Simulation summary

When SrRu2GeAs in I4mm, no. 107 (biaxially strained by +1% in the (001) plane) is calculated with v2-sregTM, the mean density of states in a window of roughly ±0.2 eV centred on EF is 0.491 states/eV per atom.
We ran DFT-PBEsol on Ge2Si7C in R3m, no. 160 (remark: without LO-TO splitting) and found that its ω_max(Γ) is 734 cm⁻¹.
When delafossite PdCoO2 (+0.75% axial strain in the [1-100] direction) is calculated with DFT-r2SCAN, the mean lateral strain ε_lat is -0.188 %.
When orthorhombic strontium metaplumbate is calculated with DFT-r2SCAN, the formation energy from the elements is -1.94 eV per atom. As measured, SrPbO3 (Pnma) has a formation enthalpy of -1.968 eV/atom (powder, 298.15 K, isoperibol solution calorimetry in 6M HCl).
When Ti2Cu3Ga in P4/mmm, no. 123 (lattice parameters set to Ti2Ru3Ga values) is calculated with rVV10, the calculated E_gap is 0.00 eV.
We ran optB88-vdW on Na2ZnSnSeTe3 in Cm, no. 8 (remark: doubtful: it includes the strain energy of another functional's geometry) and found that its formation energy from the elements is -0.54 eV per atom.
When Co2B in I4/mcm (+0.8% biaxial strain in the (001) plane) is calculated with MACE-MPA-0 (machine-learned potential) (remark: without LO-TO splitting), the ω_max(Γ) is 488 cm⁻¹.
When ScAsO4 in P21/c is calculated with DFT-PBEsol, the mean atomic volume is 10.5 Å^3/atom.
When Ti2ZnN MAX phase (+2% biaxial strain parallel to (0001), zero out-of-plane strain) is calculated with DFT-HSE06 (remark: without LO-TO splitting), the ω_max(Γ) is 589 cm⁻¹.
We ran GAM on CuHg2GaTe3S in P1, no. 1 and found that its formation energy referenced to the I-4 phases of CuHg2GaTe4 and CuHg2GaS4 is 16.00 meV atom⁻¹.
When ordered Mg0.5Cd0.5S0.25Se0.75 in P3m1, no. 156 (biaxially strained by +1% in the (11-20) plane) is calculated with DFT-r2SCAN, the static dielectric constant ε0 is 8.1.
We ran MACE-MPA-0 (machine-learned potential) on ordered Si0.25Ge0.75 in R3m, no. 160 (biaxially strained by -3% in the (0001) plane) and found that its strain energy is 22.88 meV atom⁻¹ and its ⟨σ∥⟩ (tension positive) is -5.695 GPa.
When diantimony triselenide in P2_1/m, no. 11 is calculated with DFT (LDA), the mean atomic volume is 27.8 Å^3/atom. Measurements on Sb2Se3 (Pnma) find a volume of 26.92 Å³/atom (diffraction).
We ran DFT-PBEsol on Tl2NaInF6 in I4/m (remark: without LO-TO splitting) and found that its ω_max(Γ) is 484 cm⁻¹.
We ran DFT-PBEsol on ScGa5N6 in P-4m2, no. 115 and found that its stiffness matrix element C13 is 143.5 GPa, its stiffness matrix element C33 is 252.7 GPa, its stiffness matrix element C44 is 89.20 GPa, its Poisson's ratio (Voigt–Reuss–Hill average) is 0.311, its longitudinal sound speed in the polycrystalline material is 7.122 km/s and its speed of sound (shear waves, polycrystal) is 3.731 km/s.
We ran rVV10 on MoVS3Se in P3m1 and found that its stiffness matrix element C13 is 14.09 GPa, its stiffness matrix element C33 is 54.90 GPa, its stiffness matrix element C44 is 11.17 GPa, its largest atomic spin magnetic moment is 0.773 μ_B and its Poisson's ratio (Voigt–Reuss–Hill average) is 0.261.
We ran GW (G₀W₀@HSE06) on CsRbLi4BiSb in Pmm2, no. 25 (P = 8 GPa) and found that its calculated lowest direct bandgap is 2.126 eV.
We ran DFT-PBEsol on ordered Mg0.25Zn0.75S0.25Te0.75 in Amm2, no. 38 and found that its mean atomic volume is 26.8 Å^3/atom.
When ordered Cd0.8Hg0.2Se0.2Te0.8 in I-4, no. 82 (+1.2% axial strain in the [110] direction) is calculated with DFT-HSE06, the calculated lowest direct bandgap is 1.114 eV, the strain energy is 0.531 meV atom⁻¹ and the uniaxial stress (tension positive) is 0.421 GPa.
We ran DFT-PBEsol on BAl3P3As in Pm, no. 6 and found that its formation energy from the elements is -0.31 eV per atom.
We ran PET-OMAD-S (machine-learned potential) on V2Ru3Zn in P4/mmm, no. 123 (-0.8% axial strain in the [001] direction) (remark: without LO-TO splitting) and found that its ω_max(Γ) is 319 cm⁻¹.
We ran DFT-r2SCAN on Ag2HfP2 in P-3m1, no. 164 and found that its formation energy from the elements is -0.45 eV per atom.
When ZnAg2TiS4 in I-4 is calculated with MACE-MPA-0 (machine-learned potential), the shear modulus (VRH average) is 16.68 GPa, the Young's modulus (Voigt–Reuss–Hill average) is 45.26 GPa, the stiffness matrix element C11 is 66.33 GPa, the stiffness matrix element C12 is 46.99 GPa, the stiffness matrix element C13 is 45.79 GPa and the stiffness matrix element C33 is 63.15 GPa.
When YPtAu2 in I4/mmm, no. 139 is calculated with DFT-PBEsol, the formation energy from the elements is -0.79 eV per atom.